Within r2SCAN+rVV10, AlCo4Fe (space group P3m1, No. 156) is found to have a volume of 11.2 Å³ per atom.
Within DFT-r2SCAN, Sc3Ir3Ge2B (space group P-62m) is found to have a highest vibration at Γ, without the longitudinal shift of 433 cm⁻¹.
Within vdW-DF3-opt2, ClK2N2 (space group C2/m, No. 12) (remark: the magnetic order is undecided) is found to have a magnetic moment of 0.09 μB per atom.
Within DFT-r2SCAN, the (11-20) surface plane of PSbSr2Zn (space group P-6m2, No. 187) is found to have a surface energy of 0.20 J/m².
Within DFT-r2SCAN, La2Pd2O7 (space group Fd-3m) is found to have a lattice thermal conductivity in its best direction at 300 K by the Boltzmann equation in r2SCAN of 8.92 W/(m K).
RbSeO2F (space group P21/m) was studied in DFT-HSE06, where its calculated least direct gap equals 4.86 eV.
CdLa2O (space group Cmcm, No. 63) was studied in DFT-r2SCAN, where its formation energy equals -1.65 eV per atom.
The (10-14) surface plane of As2PtTh2 (space group P6_3/mmc, No. 194) was studied in r2SCAN+rVV10, where its surface energy equals 1.43 J/m².
Fe2Lu (space group P6_3/mmc, No. 194) was studied in DFT-r2SCAN, where its magnetic moment equals 1.28 μB per atom. Experiment gives Fe2Lu (Fd-3m) a saturation moment per atom of 0.95 μB (lower end of the range 2.85-3.00 quoted from two earlier measurements).
Within r2SCAN+rVV10, the (10-14) surface plane of BrCa2P (space group R-3m, No. 166) is found to have a surface energy of 0.58 J/m².
Within DFT-r2SCAN, Sc7Au2Te2 (space group Imm2) is found to have a volume of 23.1 Å³ per atom.
Within DFT-r2SCAN, C2Na2Pd (space group P-3m1, No. 164) is found to have a volume of 17.9 Å³ per atom.
Gd2I2Se (space group R-3m, No. 166) was studied in r2SCAN+rVV10, where its density equals 6.73 g/cm³, its energy above competing phases equals -17 meV/atom, its cohesive energy equals 4.60 eV/atom and its states at Fermi level equals 0.21 per eV per atom.
Cu2O3Sr (space group Cmmm, No. 65) was studied in harmonic phonons (r2SCAN, with PBEsol+U's Born charges), where its lowest optical phonon at Γ (negative if imaginary) by r2SCAN equals 123 cm⁻¹, its highest phonon at Γ without the LO shift by r2SCAN equals 601 cm⁻¹, its lowest phonon among the waves that double the cell (negative if imaginary) by r2SCAN equals 32 cm⁻¹, its most imaginary phonon (negative, or 0 if there is none) by r2SCAN equals 0 cm⁻¹, its top of the phonon spectrum by r2SCAN equals 665 cm⁻¹ and its mean phonon frequency by r2SCAN equals 287 cm⁻¹.
As2Ga2Sr (space group P2/m, No. 10) was studied in r2SCAN+rVV10, where its magnetic moment equals 0.00 μB per atom.
CuO3V (space group P-1, No. 2) (temperature: 600, bands: hse06, carriers: electrons, doping: 19) was studied in strained cells' levels (r2SCAN, without spin-orbit coupling), where its electrons' deformation potential equals 0.7 eV.
Within DFT-r2SCAN, the (112) surface plane of CaCuGa4 (space group Cmcm, No. 63) is found to have a surface energy of 0.82 J/m².
Bi2GeTe4 (space group R-3m, No. 166) was studied in r2SCAN with spin-orbit coupling, where its inversion energy by r2SCAN (negative if inverted) equals 0.04 eV.
Within DFT-r2SCAN, Ba2Ga2O5 (space group Pbca, No. 61) is found to have a volume of 15.9 Å³ per atom.
Within PBEsol, with HSE06's band energies, Mg2P2Sr (space group P-3m1, No. 164) is found to have an acoustic phonons' share of the holes' resistance, to the nearest 5% of 10 %, a momentum relaxation time of holes of 21 fs, a hole mobility along c, where the crystal is tetragonal, trigonal or hexagonal of 42 cm²/(V s), a hole mobility from full matrix elements, along the best axis of 48 cm²/(V s), a size of the Seebeck coefficient with 10¹⁸ holes per cm³, by that model of 490 μV/K and a holes' density-of-states mass on HSE06's bands of 1.18 mₑ.
tetragonal AlH4Na was studied in DFT-r2SCAN, where its lattice thermal conductivity along a at 300 K by the Boltzmann equation in r2SCAN equals 3.10 W/(m K), its lattice thermal conductivity along b at 300 K by the Boltzmann equation in r2SCAN equals 3.10 W/(m K), its lattice thermal conductivity along c at 300 K by the Boltzmann equation in r2SCAN equals 2.48 W/(m K), its free path beyond which half of the heat is carried at 300 K by the Boltzmann equation in r2SCAN equals 6.7 nm, its mean lattice thermal conductivity with one isotope of each element at 300 K by the Boltzmann equation in r2SCAN equals 2.90 W/(m K) and its share of the heat-carrying phonons' scattering that is by four-phonon collisions at 300 K by the Boltzmann equation in r2SCAN equals 20.0 %.
Within r2SCAN, with independent particles, MnNi7 (space group Fm-3m, No. 225) (gap: HSE06, wavelength: 230, period: 100, width: 30, height: 150) is found to have a film's refractive index n at 230 nm of 1.76 and a film's extinction coefficient k at 230 nm of 2.16.
Within Boltzmann equation in r2SCAN, Cd2S4Si (space group I-4, No. 82) (temperature: 300) is found to have a mean lattice thermal conductivity at 300 K by the Boltzmann equation in r2SCAN of 4.61 W/(m K), a lattice thermal conductivity in its worst direction at 300 K by the Boltzmann equation in r2SCAN of 3.67 W/(m K), a ratio of the best direction's lattice thermal conductivity to the worst's at 300 K by the Boltzmann equation in r2SCAN of 1.39, a mean width of the phonons, as a share of their frequency, at 300 K by the Boltzmann equation in r2SCAN of 1.85 % and a share of the lattice thermal conductivity that is tunnelling between modes at 300 K by the Boltzmann equation in r2SCAN of 1.54 %.
Within DFT-r2SCAN, Mg3ZnO4 (space group Pm-3m) is found to have a lattice thermal conductivity along a at 300 K by the Boltzmann equation in r2SCAN of 23.15 W/(m K), a lattice thermal conductivity along b at 300 K by the Boltzmann equation in r2SCAN of 23.15 W/(m K), a lattice thermal conductivity along c at 300 K by the Boltzmann equation in r2SCAN of 23.15 W/(m K), a free path beyond which half of the heat is carried at 300 K by the Boltzmann equation in r2SCAN of 147.7 nm, a mean lattice thermal conductivity with one isotope of each element at 300 K by the Boltzmann equation in r2SCAN of 24.03 W/(m K) and a share of the heat-carrying phonons' scattering that is by four-phonon collisions at 300 K by the Boltzmann equation in r2SCAN of 8.3 %.